DFT results

Cd2SnSiAs4 (space group I-4) was studied in r2SCAN+rVV10, where its αV/3 at 300 K (r2SCAN, full QHA) equals 5.4 10⁻⁶/K, its fraction of the positive contribution to thermal expansion canceled by modes with negative Grüneisen parameters at 300 K (r2SCAN) equals 24 %, its lowest linear thermal expansion coefficient in any direction at 300 K (r2SCAN) equals 1.8 10⁻⁶/K and its maximum directional CTE α_max (r2SCAN, 300 K) equals 6.9 10⁻⁶/K. Zr5N6 (space group C2/m) was studied in r²SCAN, where its αV/3 at 300 K (r2SCAN, full QHA) equals 8.2 10⁻⁶/K and its fraction of the positive contribution to thermal expansion canceled by modes with negative Grüneisen parameters at 300 K (r2SCAN) equals 0.00 %. cubic BaSnO3 (space group Pm-3m) was studied in r²SCAN, where its αV/3 at 300 K (r2SCAN, full QHA) equals 9.5 10⁻⁶/K and its fraction of the positive contribution to thermal expansion canceled by modes with negative Grüneisen parameters at 300 K (r2SCAN) equals 0.00 %. Measurements on it find a linear thermal expansion coefficient of 9.3 10⁻⁶/K (ceramic, 300 to 1773 K, 95% dense, dilatometry). YZrNi8B2 (space group P6/mmm) was studied in r²SCAN, where its αV/3 at 300 K (r2SCAN, full QHA) equals 10.2 10⁻⁶/K and its fraction of the positive contribution to thermal expansion canceled by modes with negative Grüneisen parameters at 300 K (r2SCAN) equals 0.00 %. Within r²SCAN, Y3GaO6 (space group Cmc21) is found to have an αV/3 at 300 K (r2SCAN, full QHA) of 8.9 10⁻⁶/K and a fraction of the positive contribution to thermal expansion canceled by modes with negative Grüneisen parameters at 300 K (r2SCAN) of 0.00 %. Measurements on Y3GaO6 (Cmc21) find a linear thermal expansion coefficient of 10.7 10⁻⁶/K (polycrystal, 69.98% dense, 295 to 1273 K, dilatometry). Within r²SCAN, α-PbO2-type SnO2 (space group Pbcn) is found to have an αV/3 at 300 K (r2SCAN, full QHA) of 4.1 10⁻⁶/K and a fraction of the positive contribution to thermal expansion canceled by modes with negative Grüneisen parameters at 300 K (r2SCAN) of 4 %. As measured, SnO2 (tetragonal, P42/mnm) has a linear thermal expansion coefficient of 4 10⁻⁶/K. Within r²SCAN, ZrZnGa2 (space group P4/mmm) is found to have an αV/3 at 300 K (r2SCAN, full QHA) of 13.6 10⁻⁶/K and a fraction of the positive contribution to thermal expansion canceled by modes with negative Grüneisen parameters at 300 K (r2SCAN) of 0.00 %. Within r²SCAN, Sc3MgRu2 (space group P4/mmm) is found to have an αV/3 at 300 K (r2SCAN, full QHA) of 10.2 10⁻⁶/K, a fraction of the positive contribution to thermal expansion canceled by modes with negative Grüneisen parameters at 300 K (r2SCAN) of 0.00 %, a lowest linear thermal expansion coefficient in any direction at 300 K (r2SCAN) of 7.1 10⁻⁶/K and a maximum directional CTE α_max (r2SCAN, 300 K) of 15.0 10⁻⁶/K. Bi2In4S9 (space group P21/m) was studied in r2SCAN+rVV10, where its αV/3 at 300 K (r2SCAN, full QHA) equals 10.5 10⁻⁶/K and its fraction of the positive contribution to thermal expansion canceled by modes with negative Grüneisen parameters at 300 K (r2SCAN) equals 8 %. ZrInSn (space group Cmcm) was studied in r²SCAN, where its αV/3 at 300 K (r2SCAN, full QHA) equals 13.5 10⁻⁶/K and its fraction of the positive contribution to thermal expansion canceled by modes with negative Grüneisen parameters at 300 K (r2SCAN) equals 0.00 %. BaGe4O9 (space group P321) was studied in r²SCAN, where its αV/3 at 300 K (r2SCAN, full QHA) equals 5.2 10⁻⁶/K and its fraction of the positive contribution to thermal expansion canceled by modes with negative Grüneisen parameters at 300 K (r2SCAN) equals 1 %. shandite Rh3Tl2S2 was studied in r2SCAN+rVV10, where its αV/3 at 300 K (r2SCAN, full QHA) equals 17.4 10⁻⁶/K, its fraction of the positive contribution to thermal expansion canceled by modes with negative Grüneisen parameters at 300 K (r2SCAN) equals 0.00 %, its lowest linear thermal expansion coefficient in any direction at 300 K (r2SCAN) equals 8.7 10⁻⁶/K and its maximum directional CTE α_max (r2SCAN, 300 K) equals 27.5 10⁻⁶/K. CrB-type niobium monoboride (space group Cmcm) was studied in r²SCAN, where its αV/3 at 300 K (r2SCAN, full QHA) equals 5.1 10⁻⁶/K and its fraction of the positive contribution to thermal expansion canceled by modes with negative Grüneisen parameters at 300 K (r2SCAN) equals 0.00 %. Experimentally, NbB (Cmcm) has a linear thermal expansion coefficient of 12.9 10⁻⁶/K (δ, CrB type).